Calculated properties

Measurements on unstrained SrGeP2O8 (C2/c) find a volume of 12.17 Å³/atom (293 K, diffraction). When beta-SrGeP₂O₈ ((001) in-plane biaxial strain of -1.2%) is calculated with DFT (r2SCAN), the cell volume per atom is 12.0 Å³ per atom.
When AgCN (silver(I) cyanide) (space group R3m) is calculated with HSE06+D3 (remark: doubtful: it relaxed to a cell whose proportions differ from the given one's by over 8%), the electron effective mass m* is 0.66 m0.